First-principles data

With rev-vdW-DF2, we obtain for h-BN (under an applied pressure of 1 GPa) a lowest optical phonon at the zone centre (negative if imaginary) of 41.06 cm⁻¹.
With DFT (LDA), we obtain for 4H-SiC [P63mc] (+1.5% biaxial strain in the (0001) plane) a lowest optical phonon at the zone centre (negative if imaginary) of 191.2 cm⁻¹ and a mean electronic relative permittivity of 7.139. In the lab, unstrained SiC (4-layer polytype, P63mc) shows an electronic permittivity of 6.56 (in the basal plane, long-wavelength limit of Cauchy fit to measured indices).
Calculations on La<sub>2</sub>Al<sub>3</sub>Pb [Pmm2] with PET-OMat-S (machine-learned potential) yield a lowest optical phonon at the zone centre (negative if imaginary) of -30.73 cm⁻¹.
With DFT-PBEsol, we obtain for ordered Ge<sub>0.375</sub>Si<sub>0.625</sub> [Amm2] a lowest optical phonon at the zone centre (negative if imaginary) of 73.95 cm⁻¹.
With PBE+D3(BJ), we obtain for 2H-TaS<sub>2</sub> (under an applied pressure of 3 GPa) a lowest optical phonon at the zone centre (negative if imaginary) of 24.18 cm⁻¹.
With DFT-PBEsol, we obtain for ZnSe (+2.4% equibiaxial strain in (001)) a lowest optical phonon at the zone centre (negative if imaginary) of 200.1 cm⁻¹.
With PET-OMat-S (machine-learned potential), we obtain for rhombohedral Bi (-1.5% equibiaxial strain in (0001)) a lowest optical phonon at the zone centre (negative if imaginary) of 80.80 cm⁻¹.
With SevenNet-0 (machine-learned potential), we obtain for SnPb<sub>2</sub>SeTe<sub>2</sub> [Imm2] a lowest optical phonon at the zone centre (negative if imaginary) of 35.79 cm⁻¹.
With DFT (LDA), we obtain for ordered CuInS<sub>0.5</sub>Se<sub>1.5</sub> [C2] a lowest optical phonon at the zone centre (negative if imaginary) of 61.40 cm⁻¹.
Calculations on 2H-WS<sub>2</sub> (+3% equibiaxial strain in (0001)) with rVV10 yield a lowest optical phonon at the zone centre (negative if imaginary) of 22.99 cm⁻¹.
Calculations on Ruddlesden-Popper Ba<sub>2</sub>SnO<sub>4</sub> [I4/mmm] (+3% equibiaxial strain in (001)) with RPBE yield a lowest optical phonon at the zone centre (negative if imaginary) of 69.06 cm⁻¹.
Calculations on AlN [P6<sub>3</sub>/mmc] (uniaxial [11-20] strain of +1.5%, laterally clamped) with MEAM (force field) yield a lowest optical phonon at the zone centre (negative if imaginary) of 120.4 cm⁻¹.
With MACE-MPA-0 (machine-learned potential), we obtain for ordered Ca<sub>0.5</sub>Sr<sub>0.5</sub>HfO<sub>3</sub> [Pmm2] a lowest optical phonon at the zone centre (negative if imaginary) of 65.62 cm⁻¹.
With AM05, we obtain for an atomically thin sheet of GeSe (+1.5% in-plane biaxial strain) a lowest optical phonon at the zone centre (negative if imaginary) of 65.25 cm⁻¹.
Calculations on Cs<sub>2</sub>Zn<sub>3</sub>GeAs<sub>4</sub> [C222] with PET-OMat-S (machine-learned potential) yield a lowest optical phonon at the zone centre (negative if imaginary) of 40.69 cm⁻¹.
Calculations on Zr<sub>2</sub>RhGa [Pmmm] with PET-OMat-S (machine-learned potential) (remark: doubtful: it relaxed to a cell whose proportions differ from the given one's by over 8%) yield a lowest optical phonon at the zone centre (negative if imaginary) of 108.2 cm⁻¹.
With PET-OMat-S (machine-learned potential), we obtain for Eu2CoAg [P4/mmm] a lowest optical phonon at the zone centre (negative if imaginary) of 55.09 cm⁻¹.
Calculations on CoNiSnS<sub>4</sub> [Cm] with MACE-MPA-0 (machine-learned potential) yield a lowest optical phonon at the zone centre (negative if imaginary) of 69.35 cm⁻¹.
Calculations on Si3Ge2Sn [P3m1] (+0.5% biaxial strain in the (0001) plane) with DFT-PBEsol yield a lowest optical phonon at the zone centre (negative if imaginary) of 53.28 cm⁻¹.
With DFT-PBEsol, we obtain for ordered In<sub>0.5</sub>Ga<sub>0.5</sub>As [P3m1] (+1.6% equibiaxial strain in (0001)) a lowest optical phonon at the zone centre (negative if imaginary) of 36.09 cm⁻¹.
Calculations on Hg2SeTe [P-4m2] with DFT-PBEsol yield a lowest optical phonon at the zone centre (negative if imaginary) of 18.44 cm⁻¹.
Calculations on hexagonal close-packed Y with PET-OMAD-S (machine-learned potential) yield a lowest optical phonon at the zone centre (negative if imaginary) of 94.01 cm⁻¹.
With DFT (LDA), we obtain for SnCd<sub>3</sub>Se<sub>3</sub>Te [P4mm] a lowest optical phonon at the zone centre (negative if imaginary) of 30.45 cm⁻¹.
With DFT (LDA), we obtain for NiSc [Pm-3m] (+3% equibiaxial strain in (001)) a lowest optical phonon at the zone centre (negative if imaginary) of 183.4 cm⁻¹.
With MACE-MPA-0 (machine-learned potential), we obtain for TiLuSc2O6 [R32] a lowest optical phonon at the zone centre (negative if imaginary) of -228.0 cm⁻¹.
Calculations on delta-AuSn [P63/mmc] with DFT-r2SCAN yield a lowest optical phonon at the zone centre (negative if imaginary) of 49.19 cm⁻¹.
Calculations on rutile TiO<sub>2</sub> [P4<sub>2</sub>/mnm] (+3.6% biaxial strain in (001), no Poisson relaxation) with DFT-PBEsol yield a lowest optical phonon at the zone centre (negative if imaginary) of -168.4 cm⁻¹, a mean electronic relative permittivity of 7.835 and a long-wavelength refractive index (mean over directions) of 2.799. Experiment gives unstrained TiO2 (rutile, P42/mnm) an electronic permittivity of 7 (single crystal, direction not clearly stated) and a refractive index of 2.616 (at 589 nm, lower of two principal indices).
With DFT (LDA), we obtain for GaP (+1% equibiaxial strain in (110)) a lowest optical phonon at the zone centre (negative if imaginary) of 358.0 cm⁻¹.
Calculations on ordered Hf<sub>0.75</sub>Ti<sub>0.25</sub>C [Pm-3m] with DFT-PBEsol yield a lowest optical phonon at the zone centre (negative if imaginary) of 154.7 cm⁻¹.
With DFT-PBEsol, we obtain for AlInO<sub>3</sub> [P6<sub>3</sub>/mmc] (using the ScInO<sub>3</sub> cell parameters) a lowest optical phonon at the zone centre (negative if imaginary) of 78.23 cm⁻¹, a mean electronic relative permittivity of 4.552 and a long-wavelength refractive index (mean over directions) of 2.134.
With DFT-PBEsol, we obtain for rhombohedral LaGaO3 [R-3c] (-1.5% biaxial strain in the (0001) plane) a lowest optical phonon at the zone centre (negative if imaginary) of -65.41 cm⁻¹.
Calculations on CdZn2In2O6 [R3m] with SevenNet-0 (machine-learned potential) yield a lowest optical phonon at the zone centre (negative if imaginary) of 41.96 cm⁻¹.